Computed values

Formula  Symmetry  System  measured  Functional  Remark  Result
Y<sub>7</sub>RuO<sub>12</sub>  P1  near configuration  -  hybrid DFT (HSE06)  -  calculated widest gap near the Fermi level 2.376 eV; calculated gap between filled and empty levels 2.376 eV; net spin moment of the cell 2 μB; largest spin moment on one atom 0.740 μB
Cs<sub>2</sub>HfF<sub>4</sub>Cl<sub>2</sub>  C2/m  Te-on-Cl substitution, 1-in-8 replacement  -  DFT (r2SCAN)  -  calculated widest gap near the Fermi level 3.388 eV; calculated gap between filled and empty levels 0.708 eV
MgP<sub>2</sub>  Pna2<sub>1</sub>  neutral P vacancy (site 2 of 2), 48-atom simulation cell  -  DFT (LDA)  doubtful  calculated widest gap near the Fermi level 0.526 eV
cubic BaZrO<sub>3</sub>  -  Si-on-O substitution, 16.7% Si-doped  undoped BaZrO3 (cubic perovskite, Pm-3m): band gap 4.76 eV (UV-visible transmittance)  hybrid DFT (HSE06)  -  calculated widest gap near the Fermi level 0.831 eV; calculated gap between filled and empty levels 0.000 eV
Ga<sub>2</sub>Al<sub>2</sub>N<sub>3</sub>P  Cmm2  -  -  DFT (r2SCAN)  -  calculated widest gap near the Fermi level 0.395 eV; calculated gap between filled and empty levels 0.395 eV
LaTlI  -  sheet  -  HISS  -  calculated widest gap near the Fermi level 0.717 eV; calculated gap between filled and empty levels 0.717 eV
Cd<sub>5</sub>ZnS<sub>6</sub>  Pm  neutral Cd vacancy (site 2 of 5), 24-atom simulation cell  -  hybrid DFT (HSE06)  -  calculated widest gap near the Fermi level 1.689 eV; calculated gap between filled and empty levels 0.000 eV; net spin moment of the cell 2 μB; largest spin moment on one atom 0.341 μB
stannite Cu<sub>2</sub>ZnGeTe<sub>4</sub>  -  -  -  hybrid DFT (HSE06)  doubtful  calculated widest gap near the Fermi level 0.404 eV
Ga3AlSiO8  Cm  N substituting for O (site 6 of 8), 1 in 16  -  DFT (r2SCAN)  doubtful  calculated widest gap near the Fermi level 2.064 eV
MgCdZn<sub>6</sub>S<sub>8</sub>  P-42m  neutral Zn-on-S antisite (next to 1 Mg and 3 Zn), 32-atom simulation cell  -  DD-r2SCANH  -  calculated widest gap near the Fermi level 1.906 eV; calculated gap between filled and empty levels 0.000 eV
SnS<sub>2</sub>  I4<sub>1</sub>/amd  Pd-on-Sn substitution, 1-in-8 replacement  undoped SnS2 (P-3m1): band gap 2.34 eV (indirect absorption edge at 5-300 K)  TASK  -  calculated widest gap near the Fermi level 1.411 eV; calculated gap between filled and empty levels 1.411 eV
KLuW<sub>2</sub>O<sub>8</sub>  C2/c  neutral native Lu interstitial, 48-atom simulation cell  -  TM  -  calculated widest gap near the Fermi level 2.835 eV; calculated gap between filled and empty levels 0.000 eV
Cd<sub>7</sub>ZnSe<sub>5</sub>Te<sub>3</sub>  P3m1  -  -  hybrid DFT (HSE06)  -  calculated widest gap near the Fermi level 0.925 eV; calculated gap between filled and empty levels 0.925 eV
Pb<sub>7</sub>S<sub>4</sub>Se<sub>3</sub>  Cm  -  -  hybrid DFT (HSE06)  -  calculated widest gap near the Fermi level 0.834 eV; calculated gap between filled and empty levels 0.834 eV
Sr<sub>3</sub>YRhO<sub>6</sub>  R-3c  Mn-on-Rh substitution, 1-in-4 replacement  -  DSH  -  calculated widest gap near the Fermi level 5.221 eV; calculated gap between filled and empty levels 5.221 eV; net spin moment of the cell 4 μB; largest spin moment on one atom 3.643 μB
Y<sub>3</sub>Sc<sub>2</sub>AlN<sub>6</sub>  Cm  -  -  TASK  -  calculated widest gap near the Fermi level 1.190 eV; calculated gap between filled and empty levels 1.190 eV
Al2B4N3P3  C222  neutral N vacancy (next to 2 B), 48-atom cell  -  hybrid DFT (HSE06)  -  calculated widest gap near the Fermi level 1.035 eV; calculated gap between filled and empty levels 0.042 eV; net spin moment of the cell 0.998 μB; largest spin moment on one atom 0.100 μB
RbZn<sub>2</sub>BO<sub>3</sub>Br<sub>2</sub>  R32  -  optical gap 5.79 eV (UV absorption edge)  r2SCAN0  -  calculated widest gap near the Fermi level 6.386 eV; calculated gap between filled and empty levels 6.386 eV
Sr3WO6  R-3  Ta substituting for W (site 1 of 2), 1 in 4  -  M05  -  calculated widest gap near the Fermi level 4.638 eV; calculated gap between filled and empty levels 1.215 eV; net spin moment of the cell 1 μB; largest spin moment on one atom 0.154 μB
MgY2HfO6  R3  -  -  TPSSh  -  calculated widest gap near the Fermi level 5.793 eV; calculated gap between filled and empty levels 5.793 eV
SrSiO3  Pm-3m  Pt substituting for Si, 1 in 8  -  HISS  -  calculated widest gap near the Fermi level 4.793 eV; calculated gap between filled and empty levels 4.793 eV
ScSi<sub>2</sub>TaO<sub>8</sub>  I-4  Hf-on-Sc substitution, 1-in-4 replacement  -  hybrid DFT (HSE06)  doubtful: the k-mesh, or the interpolation on it, may be too coarse  calculated widest gap near the Fermi level 4.654 eV
Mg<sub>2</sub>SiO<sub>4</sub>  P-3m1  Pd-on-Si substitution, 1-in-6 replacement  undoped Mg2SiO4 (forsterite, Pnma): band gap 7.8 eV  DFT (r2SCAN)  -  calculated widest gap near the Fermi level 1.804 eV; calculated gap between filled and empty levels 1.752 eV
AuInTe<sub>2</sub>  Pbcn  neutral Li interstitial, 32-atom simulation cell  -  N12  -  calculated widest gap near the Fermi level 0.931 eV; calculated gap between filled and empty levels 0.000 eV
SnGeO4  I41md  -  -  hybrid DFT (HSE06)  -  calculated widest gap near the Fermi level 3.165 eV; calculated gap between filled and empty levels 3.165 eV
InGa<sub>2</sub>AlP<sub>4</sub>  I-4  neutral In-on-Ga antisite (site 1 of 2), 40-atom simulation cell  -  hybrid DFT (HSE06)  -  calculated widest gap near the Fermi level 2.322 eV; calculated gap between filled and empty levels 2.322 eV
InGa4P3As2  I-4m2  neutral P interstitial, 30-atom cell  -  SOGGA11  -  calculated widest gap near the Fermi level 0.259 eV; calculated gap between filled and empty levels 0.000 eV
double perovskite Sr2AlTaO6  Fm-3m  Bi substituting for Sr, 1 in 8  -  r2SCANh  -  calculated widest gap near the Fermi level 3.166 eV; calculated gap between filled and empty levels 1.492 eV; net spin moment of the cell 1 μB; largest spin moment on one atom 0.327 μB
Mg<sub>3</sub>BN<sub>3</sub>  P4/mmm  Mn-on-Mg substitution (5-fold site), 1-in-24 replacement  -  DD-RSH-CAM  -  calculated widest gap near the Fermi level 1.777 eV; calculated gap between filled and empty levels 1.777 eV; net spin moment of the cell 5 μB; largest spin moment on one atom 4.546 μB
Hf2VSnS8  P2/m  neutral S vacancy (next to 1 Hf and 2 V), 36-atom cell  -  r2SCANh  -  calculated widest gap near the Fermi level 1.080 eV; calculated gap between filled and empty levels 1.080 eV; net spin moment of the cell 5 μB; largest spin moment on one atom 2.072 μB
Ag<sub>4</sub>TeO<sub>4</sub>S  P2<sub>1</sub>3  Mn-on-Ag substitution (6-fold site), 1-in-16 replacement  -  PBE0  doubtful: the k-mesh, or the interpolation on it, may be too coarse  calculated widest gap near the Fermi level 1.211 eV
isokite (CaMgPO<sub>4</sub>F)  -  neutral Ca-on-Mg antisite, 32-atom simulation cell  -  HISS  -  calculated widest gap near the Fermi level 8.891 eV; calculated gap between filled and empty levels 8.891 eV